Computed values

1. Ti₃VO₆ (Pm), +2% uniaxial deformation along [010]: DFT (PBEsol) lattice parameter along the a axis 4.845 Å, unit cell dimension b 2.961 Å, c lattice constant 7.580 Å, volumetric mass density 4.583 g cm⁻³, average nearest-neighbor distance ⟨dNN⟩ 1.973 Å, min. O–1NN distance 1.921 Å
2. Hf₂ZrTi₂N₅ (R-3m), +1.5% uniaxial deformation along [0001]: DFT (PBE) lattice parameter along the a axis 3.139 Å, c lattice constant 38.83 Å, volumetric mass density 9.231 g cm⁻³, average nearest-neighbor distance ⟨dNN⟩ 2.208 Å, min. N–1NN distance 2.170 Å, d_max from N to its first coordination shell 2.275 Å
3. WO₃ (P-42₁m), -1.2% (001) biaxial strain: DFT (r2SCAN) lattice parameter along the a axis 7.500 Å, c lattice constant 3.955 Å, volumetric mass density 6.923 g cm⁻³, average nearest-neighbor distance ⟨dNN⟩ 1.797 Å, min. O–1NN distance 1.759 Å, d_max from O to its first coordination shell 1.960 Å [measured: unstrained WO3 (P21/c): density = 7.16 g/cm³ (crystalline, approximate)]
4. CuPt-ordered InGaP₂, pressurized to 1.5 GPa: DFT (PBEsol) lattice parameter along the a axis 3.971 Å, c lattice constant 19.56 Å, volumetric mass density 4.596 g cm⁻³, average nearest-neighbor distance ⟨dNN⟩ 2.387 Å, min. P–1NN distance 2.333 Å, d_max from P to its first coordination shell 2.525 Å
5. HfZr₂O₆ (Immm), pressurized to 12 GPa: DFT (PBEsol) lattice parameter along the a axis 3.522 Å, unit cell dimension b 4.981 Å, c lattice constant 10.57 Å, volumetric mass density 8.187 g cm⁻³, average nearest-neighbor distance ⟨dNN⟩ 2.150 Å, min. O–1NN distance 2.145 Å
6. WMo₃S₂Te₆ (Imm2), -1.5% uniaxial deformation along [100]: rev-vdW-DF2 lattice parameter along the a axis 3.384 Å, unit cell dimension b 27.78 Å, c lattice constant 5.971 Å, volumetric mass density 7.699 g cm⁻³, average nearest-neighbor distance ⟨dNN⟩ 2.619 Å, min. S–1NN distance 2.431 Å
7. Sn₄GeS₃Te₂ (R3m), +0.5% (0001) biaxial strain: DFT (PBE) lattice parameter along the a axis 4.247 Å, c lattice constant 52.34 Å, volumetric mass density 5.476 g cm⁻³, average nearest-neighbor distance ⟨dNN⟩ 2.906 Å, min. S–1NN distance 2.738 Å, d_max from S to its first coordination shell 3.069 Å
8. L10 NiZn (P4/mmm), -2.4% (001) biaxial strain: DFT (PBE) lattice parameter along the a axis 2.651 Å, c lattice constant 3.399 Å, volumetric mass density 8.624 g cm⁻³, average nearest-neighbor distance ⟨dNN⟩ 2.530 Å, min. Zn–1NN distance 2.530 Å, d_max from Zn to its first coordination shell 2.651 Å [measured: unstrained NiZn (tetragonal, P4/mmm): a = 2.751, c = 3.211 Å]
9. stannite-type Cu₂ZnGeTe₄, +1.5% uniaxial deformation along [001]: DFT (PBEsol) lattice parameter along the a axis 5.957 Å, c lattice constant 12.03 Å, volumetric mass density 6.032 g cm⁻³, average nearest-neighbor distance ⟨dNN⟩ 2.560 Å, min. Te–1NN distance 2.530 Å, d_max from Te to its first coordination shell 2.649 Å [measured: unstrained Cu2ZnGeTe4 (stannite, I-42m): density = 6.067 g/cm³ (300 K, X-ray); unstrained Cu2ZnGeTe4 (I-42m): a = 5.999, c = 11.918 Å (powder X-ray diffraction)]
10. FeCoB (Pbcm), +1.5% uniaxial deformation along [001]: DFT (PBE) lattice parameter along the a axis 5.003 Å, unit cell dimension b 5.010 Å, c lattice constant 4.267 Å, volumetric mass density 7.799 g cm⁻³, average nearest-neighbor distance ⟨dNN⟩ 2.138 Å, min. B–1NN distance 2.121 Å
11. CrFeCuGa (P4mm), pressurized to 8 GPa: DFT (PBE) lattice parameter along the a axis 2.877 Å, c lattice constant 5.962 Å, volumetric mass density 8.111 g cm⁻³, average nearest-neighbor distance ⟨dNN⟩ 2.485 Å, min. Ga–1NN distance 2.468 Å, d_max from Ga to its first coordination shell 2.877 Å
12. Ti₂Ta₂Ru₅Al (Amm2): DFT (r2SCAN) lattice parameter along the a axis 3.103 Å, unit cell dimension b 4.369 Å, c lattice constant 21.81 Å, volumetric mass density 11.12 g cm⁻³, average nearest-neighbor distance ⟨dNN⟩ 2.642 Å, min. Ru–1NN distance 2.613 Å
13. NiFe (R-3m), -1.6% (0001) biaxial strain: DFT (PBE) lattice parameter along the a axis 2.476 Å, c lattice constant 12.50 Å, volumetric mass density 8.603 g cm⁻³, average nearest-neighbor distance ⟨dNN⟩ 2.476 Å, min. Fe–1NN distance 2.476 Å, d_max from Fe to its first coordination shell 2.526 Å [measured: unstrained NiFe (tetrataenite, P4/mmm): density = 8.275 g/cm³ (calculated from cell)]
14. Sr2MnFeO6 (P4/mmm): DFT (PBEsol) lattice parameter along the a axis 5.381 Å, c lattice constant 3.783 Å, volumetric mass density 5.791 g cm⁻³, average nearest-neighbor distance ⟨dNN⟩ 2.053 Å, min. Mn–1NN distance 1.892 Å, d_max from Mn to its first coordination shell 1.905 Å
15. cubic RbFeF₃: DFT (PBEsol) (remark: not the ground state) lattice parameter along the a axis 4.134 Å, volumetric mass density 4.659 g cm⁻³, average nearest-neighbor distance ⟨dNN⟩ 2.238 Å [measured: a = 4.174 Å]
16. In₄Al₂P₅Sb (Pm), -4.5% uniaxial deformation along [001]: DFT (PBEsol) lattice parameter along the a axis 7.255 Å, unit cell dimension b 4.168 Å, c lattice constant 9.649 Å, volumetric mass density 4.495 g cm⁻³, average nearest-neighbor distance ⟨dNN⟩ 2.441 Å, min. Sb–1NN distance 2.608 Å